DFT results

crystal & symmetry & case & method & remark & result & experiment \\
\hline
Sc6SnGeN & F-43m & - & PET-OMat-S (machine-learned potential) & - & formation energy per atom -0.82 eV/atom & - \\
Ba3HfZr2As6 & C2/m & - & SevenNet-0 (machine-learned potential) & - & cell volume per atom 27.5 Å³/atom & - \\
MgCrIn4Se8 & R3m & - & GGA-PBEsol & - & ρ 5.501 g/cm³; mean nearest-neighbour (NN) spacing 2.612 angstrom; lattice constant a 7.961 angstrom; lattice parameter c 19.26 angstrom; average of the 6 shortest interatomic distances from the Cr site 2.570 angstrom & - \\
BaAg2 & P6/mmm & - & SG4 & - & D(E) averaged from about 0.2 eV below to about 0.2 eV above E_F 0.406 states/eV per atom; average electron speed at the Fermi level 5.721 10⁵ m/s; polycrystalline shear modulus in the Voigt-Reuss-Hill approximation 16.68 GPa; modulus of elasticity (Hill average) 43.50 GPa; C11 73.91 GPa; C12 41.13 GPa & - \\
Li2RaTiSe4 & I-42m & - & GGA-PBEsol & - & bulk modulus B_0 35 GPa & - \\
Sr2ScFe3O9 & P-3m1 & on the lattice of Sr2LaFe3O9 & HSE06 hybrid DFT & - & largest on-site spin moment 3.977 μB & - \\
RhNiTi2Al4 & Imm2 & - & SevenNet-0 (machine-learned potential) & doubtful: it relaxed to a cell whose proportions differ from the given one's by over 8% & formation energy per atom -0.65 eV/atom & - \\
Cd2Hg4S3Se3 & Cm & -1.6% biaxial strain in the (100) plane & r2SCAN meta-GGA & - & lattice constant a 18.98 angstrom; cell length b 4.215 angstrom; lattice parameter c 8.428 angstrom; ρ 6.871 g/cm³; mean nearest-neighbour (NN) spacing 2.591 angstrom; d_min(Cd–first shell) 2.548 angstrom & - \\
MnNi3 & P6_3/mmc & - & GGA-PBEsol & - & cell volume per atom 10.7 Å³/atom & MnNi3 (Pm-3m): volume = 11.60 Å³/atom (diffraction) \\
Cs3RhClF5 & Cm & - & r2SCAN+SOC & doubtful & m_e* 4.20 m0 & - \\
IrRhSi2 & P2_1/m & +0.5% biaxial strain in the (010) plane & GGA-PBEsol & doubtful: the average over energy may be far from the value at the Fermi level itself, and can even change the other way & D(E) averaged from about 0.2 eV below to about 0.2 eV above E_F 0.325 states/eV per atom & - \\
MnNiAl2 & P4/mmm & - & SevenNet-0 (machine-learned potential) & - & min. optical phonon freq. at Γ (imag. as negative) 141.9 1/cm & - \\